First-principles data

Task: estimate the r2SCAN+rVV10 result for CaNiAl2 [Cmcm].
Answer: V/N 18 A^3/atom

Q: What does r2SCAN+U give for infinite-layer SrCuO2 [P4/mmm]?
A: The V/N is 13 A^3/atom.

Task: estimate the GGA-PBEsol result for ScTiC [F-43m].
Answer: V/N 15 A^3/atom

Q: What does r2SCAN+rVV10 give for GdBi31O16Se32 [P1]?
A: The V/N is 24 A^3/atom.

Q: What does r2SCAN meta-GGA give for BiZr8Te15 [Cm]?
A: The V/N is 32 A^3/atom.

Q: What does r2SCAN meta-GGA give for Mg3Ni20B6 [Fm-3m]?
A: The V/N is 10 A^3/atom.
As measured, it has a volume of 10.18 Å³/atom (diffraction).

Task: estimate the r2SCAN meta-GGA result for Lu2ScSi2 [P4/mbm].
Answer: V/N 21 A^3/atom

Task: estimate the r2SCAN meta-GGA result for Th2Hf3 [Cmcm].
Answer: V/N 27 A^3/atom